Simulation summary

KNi2Si2 (I4/mmm) by r2SCAN => magnetic moment 0.00 Bohr magnetons per atom
AlAgTeSe (I2_12_12_1, orthorhombic) by r2SCAN+rVV10 => mass density 5.22 g cm⁻³, formation energy with respect to competing phases 27 meV/atom, atomization energy per atom 3.57 eV/atom
zinc chromium zirconium nitride (Zn47Cr15Zr2N64) (Cm, monoclinic), compare: mixture by RPBE => RPBE equilibrium volume 12.13 Å^3/atom, formation energy computed using the RPBE functional -0.041 eV/atom
YCsSiS4 (P2_12_12_1, orthorhombic) by an estimate of Ce³⁺'s light (PBEsol ΔSCF and a learned potential's force constants) => estimated Stokes shift for trivalent cerium 0.29 eV, estimated PL linewidth of each Ce(III) doublet component at room temperature 213 meV
(100)-oriented InAgSiSe4 surface (I-4, tetragonal) by r2SCAN => ionisation energy 6.09 eV
W2O11P2 (Pnma, orthorhombic) by r2SCAN+U => V/N 13.1 Å^3/atom
Zr6Ge2Si9P (Cmcm, orthorhombic) by r2SCAN => formation energy per atom -0.69 eV/atom
(112)-oriented intermetallic NbGa2Al surface (I-4m2, tetragonal) by RPBE => RPBE ΔE_ads(*C) 2.56 eV